DFT results

According to HSE, zircon-type CaCrO₄ has a computed E_gap of 3.68 eV.

At the r²SCAN level, monoclinic Ca₂LaAu₃ (space group P2₁/m) shows a computed E_gap of 0.00 eV.

At the HSE level, orthorhombic Y₃BiO₇ (space group Cmcm) shows a computed E_gap of 2.88 eV.

At the HSE level, TlIn5S6 (space group P21/m) shows a computed E_gap of 1.72 eV.

According to an optimally tuned hybrid with spin-orbit coupling, monoclinic Pb₂(SO₄)F₂ (space group C2/c) has a computed E_gap of 5.69 eV.

At the HSE level, hexagonal CaZnOS (space group P6₃mc) shows a computed E_gap of 4.04 eV. Experimentally, it has an optical gap of 4.5 eV (the peak of the host exciton's band, not its onset, at 10 K, by luminescence excitation spectroscopy, on a powder).

At the G0W0 with spin-orbit coupling level, monoclinic La₂(CN₂)₃ (space group C2/c) shows a computed E_gap of 5.04 eV.

According to r²SCAN, NiAs-type TiSb (space group P63/mmc) has a computed E_gap of 0.00 eV.

At the r²SCAN level, Be4OS3 (space group Pmn21) shows a computed E_gap of 4.29 eV.

According to HSE, InAs has a computed E_gap of 0.43 eV. When InAs (F-43m) is measured, the band gap is 0.42 eV (zinc blende).

At the r²SCAN level, monoclinic HfZr₅C₅ (space group Cm) shows a computed E_gap of 0.00 eV.

At the GGA-PBEsol level, tetragonal SrNi₂As₂ (space group I4/mmm) shows a computed E_gap of 0.00 eV. As measured, SrNi2As2 (I4/mmm) has a band gap of 0 eV (a metal, no gap).

At the GW (G0W0 from r2SCAN) level, hexagonal ScAlCO (space group P6₃mc) shows a computed E_gap of 2.58 eV.

At the r²SCAN level, LaVN3 (space group P1) shows a computed E_gap of 0.88 eV.

At the an optimally tuned hybrid level, triclinic Mg₄TiN₄ (space group P-1) shows a computed E_gap of 3.00 eV.

At the r²SCAN level, Ho5Ni2Sb (space group I4/mcm) (remark: 4f levels left out) shows a computed E_gap of 0.00 eV.